Simulation summary

Au2Cu2SnSb (No. 107) ((001) in-plane biaxial strain of +1%) was studied in HSE06, where its theoretical band gap equals 0.00 eV.
Within HSE06, cubic Laves phase LuIr2 is found to have a theoretical band gap of 0.00 eV. In experiments on it, the band gap is 0 eV (a metal, no gap).
Ra2ErMoO6 (No. 225) was studied in PBEsol+U, where its theoretical band gap equals 0.00 eV.
Mg2Hg2SSeTe2 (No. 35) (in the unit cell of Cd2Hg2SSeTe2) was studied in HSE06, where its theoretical band gap equals 1.13 eV.
Within WC, ZnCdO2 (No. 115) is found to have a theoretical band gap of 0.00 eV.
Within HISS, MgPt2In (Pmm2) is found to have a theoretical band gap of 0.00 eV.
InGaS2 (No. 8) (in the unit cell of InGaSe2) was studied in HSE06+D3(BJ), where its theoretical band gap equals 2.07 eV.
Within r2SCAN+D3(BJ), Cu2CaCl4 (P-42m) is found to have a theoretical band gap of 2.07 eV.